In the lab, LaNbO4 (monoclinic fergusonite, C2/c) shows a band gap of 4.35 eV (powder, UV-vis diffuse reflectance).
Task: estimate the DD-r2SCANH+SOC result for t-lanthanum niobate.
Answer: calculated band gap E$_g$ 6.71 eV

Q: What does GW (G0W0 from r2SCAN) give for Cu2CdGeSe3Te [Cm] (+0.5% uniaxial strain along [010])?
A: The calculated band gap E$_g$ is 0.28 eV.

Task: estimate the DD-RSH-CAM result for MgBeGe$_2$As$_4$ [#82].
Answer: calculated band gap E$_g$ 1.23 eV

As measured, unstrained PtTe (R-3m) has a band gap of 0 eV (a metal, no gap).
Task: estimate the N12-SX result for PtTe [#166] (+2.4% uniaxial deformation along [1-100], cell otherwise fixed).
Answer: calculated band gap E$_g$ 0.00 eV

Q: What does r2SCAN+D3(BJ) give for CaZn3S4 [Amm2]?
A: The calculated band gap E$_g$ is 2.45 eV.

Task: estimate the PBEsol result for In$_5$GaS$_8$ [#82] (+1% strain applied along the [110] axis).
Answer: calculated band gap E$_g$ 0.00 eV

Q: What does HSE06 give for CsRbCa$_2$P$_2$ [#99]?
A: The calculated band gap E$_g$ is 2.24 eV.

Q: What does HSE12s give for In$_3$As$_2$ [#166] (same cell size and shape as Sc$_3$As$_2$)?
A: The calculated band gap E$_g$ is 0.00 eV.